According to DFT-PBEsol, Y3CuSnS7 (P63) (+2% biaxial strain in the (0001) plane) (remark: without LO-TO splitting) has a highest Γ-point phonon frequency of 401 cm⁻¹.
At the MACE-MPA-0 (machine-learned potential) level, BaNiPF (P4/nmm) (remark: doubtful: it relaxed to a cell whose proportions differ from the given one's by over 8%) shows an isotropic shear modulus μ (Hill approximation) of 57.36 GPa, a VRH Young's modulus of 142.3 GPa, a c11 of 122.8 GPa, a c12 of 37.00 GPa, a c13 of 72.42 GPa and a c33 of 317.3 GPa.
At the DFT-PBEsol level, NiPdSi4 (P4/mmm) (remark: doubtful: the cell and its end members may not have kept one structure) shows a formation energy referenced to the Fm-3m phases of NiSi2 and PdSi2 of 13.41 meV/atom.
At the BEEF-vdW level, Ba2CaAu (P4/mmm) shows an average volume per atom of 43.4 Å³/atom.
According to DFT-HSE06, ScNbRh4 (F-43m) has a near-Fermi-level density of states (DOS, window half-width ≈ 0.2 eV) of 0.877 states/eV per atom, an isotropic shear modulus μ (Hill approximation) of 94.94 GPa, a VRH Young's modulus of 249.9 GPa, a c11 of 323.7 GPa, a c12 of 177.9 GPa and a c44 of 113.3 GPa.
According to PBEsol+U+D3(BJ)-ATM, VSbO5 (P4/nmm) (remark: doubtful: it relaxed to a cell whose proportions differ from the given one's by over 8%) has a bulk modulus B0 of 67 GPa.
According to HSE03, ZrMoSe3Te (P3m1) (+1% biaxial strain in the (0001) plane) has a calculated VBM–CBM gap of 0.00 eV.
At the r2SCAN+D3(BJ) level, Nb3SeTe8 (C2/m) (+3.38% shear strain between [100] and [010]) shows a near-Fermi-level density of states (DOS, window half-width ≈ 0.4 eV) of 0.636 states/eV per atom, an elastic strain energy of 1.180 meV/atom and a τ_shear of 0.400 GPa.
At the MACE-MPA-0 (machine-learned potential) level, CaMg2Cd3 (P4/mmm) shows an isotropic shear modulus μ (Hill approximation) of 14.99 GPa, a VRH Young's modulus of 39.10 GPa, a c11 of 38.90 GPa, a c12 of 28.85 GPa, a c13 of 29.40 GPa and a c33 of 48.89 GPa.
At the PET-OMat-S (machine-learned potential) level, CuGa2PSe2 (I-4m2) shows a lowest Γ-point phonon frequency excluding acoustic modes (imaginary reported as negative) of 63.42 cm⁻¹, an isotropic average of the lattice thermal conductivity tensor at 300 K of 8.150 W/m-K, an in-plane (⊥ c) lattice thermal conductivity at 300 K of 9.433 W/m-K and an average κL at 300 K (isotopically pure) of 8.290 W/m-K.
At the SG4 level, Ge3S4Se2 (C2/m) shows a near-Fermi-level density of states (DOS, window half-width ≈ 0.2 eV) of 0.081 states/eV per atom.
According to DFT-r2SCAN, Cu2HgGeS2Te2 (Fmm2) (-0.8% biaxial strain in the (010) plane) has a lowest Γ-point phonon frequency excluding acoustic modes (imaginary reported as negative) of 21.54 cm⁻¹.
At the DFT-PBEsol level, KLuPo2 (P63/mmc) shows an E_form of -1.03 eV atom⁻¹.
At the HISS+SOC level, wurtzite CdO (P63mc) shows an average volume per atom of 16.0 Å³/atom. As measured, CdO (Fm-3m) has a volume of 12.95 Å³/atom (diffraction).
According to DFT (LDA), W8NbMo (P-1) (-3% biaxial strain in the (001) plane) has a calculated VBM–CBM gap of 0.00 eV.
At the evGW0@PBEsol level, HfZrN2Se (C2/m) shows a calculated VBM–CBM gap of 1.17 eV.
At the mBEEF level, γ-GaSe (R3m) shows a calculated VBM–CBM gap of 1.56 eV. In experiments on it, the band gap is 2.0 eV.
At the LAK level, YAgNiB2C (I-4m2) shows an E_form of -0.16 eV atom⁻¹.
According to SCAN0, KNbTe2 (P-6m2) has a calculated VBM–CBM gap of 1.70 eV.
According to DFT-PBEsol, Hf2AlB6 (P6/mmm) has a near-Fermi-level density of states (DOS, window half-width ≈ 0.2 eV) of 0.141 states/eV per atom, an isotropic shear modulus μ (Hill approximation) of 193.8 GPa, a VRH Young's modulus of 458.4 GPa, a c11 of 550.3 GPa, a c12 of 106.8 GPa and a c13 of 122.1 GPa.
At the PBE0+SOC level, Fr3HBr2 (P-3m1) shows a calculated VBM–CBM gap of 4.18 eV.
At the WC level, HgZn4SSe4 (R3m) (remark: doubtful: it includes the strain energy of another functional's geometry) shows an E_form of -0.54 eV atom⁻¹.
At the DFT-PBEsol level, Zr2Ti3VO2 (Imm2) (-3.6% uniaxial strain along [010], other dimensions held) shows a lowest Γ-point phonon frequency excluding acoustic modes (imaginary reported as negative) of 148.5 cm⁻¹.
At the vdW-DF-cx level, Ba2CuO2F (R-3m) shows an average volume per atom of 21.5 Å³/atom.
According to DFT-r2SCAN, Ba2ZnF6 (P-3m1) has a calculated VBM–CBM gap of 6.73 eV.
According to r2SCAN+rVV10, GaSb3STe5 (R3m) (at 1 GPa) has a lowest Γ-point phonon frequency excluding acoustic modes (imaginary reported as negative) of 18.39 cm⁻¹.
At the DFT-HSE06 level, ZrAuPdAl (F-43m) shows a near-Fermi-level density of states (DOS, window half-width ≈ 0.2 eV) of 0.336 states/eV per atom and an average Fermi velocity of 7.059 10⁵ m/s.
At the r2SCAN+D3(BJ) level, ZrTe (P4/nmm) (-1.2% biaxial strain in the (001) plane) shows a lowest Γ-point phonon frequency excluding acoustic modes (imaginary reported as negative) of 69.32 cm⁻¹.
At the PBEsol on HSE06 bands+SOC level, CdGeN2 (I-42d) (+0.8% biaxial strain in the (001) plane) shows a mean mobility of electrons over crystal directions at 300 K of 834.6 cm² V⁻¹ s⁻¹, a mean mobility of electrons parallel to the strained plane at T = 300 K of 860.3 cm² V⁻¹ s⁻¹ and an electron mobility μ⊥ (perpendicular to the strained plane, T = 300 K) of 783.1 cm² V⁻¹ s⁻¹.
At the rMS-RPBEl level, SrCuBi (P-6m2) shows a calculated VBM–CBM gap of 0.00 eV.
At the DFT-PBEsol level, CsHSe3 (P21) shows a hole eff. mass (directional harmonic avg.) of 2.105 m0, an isotropic shear modulus μ (Hill approximation) of 4.69 GPa, a VRH Young's modulus of 12.17 GPa, a VRH Poisson's ratio of 0.298 and a longitudinal sound velocity vl (polycrystalline) of 1.991 km/s.
According to DFT-HSE06, NaSnGaF6 (P3) (on the lattice of InSnGaF6) has a calculated VBM–CBM gap of 5.31 eV.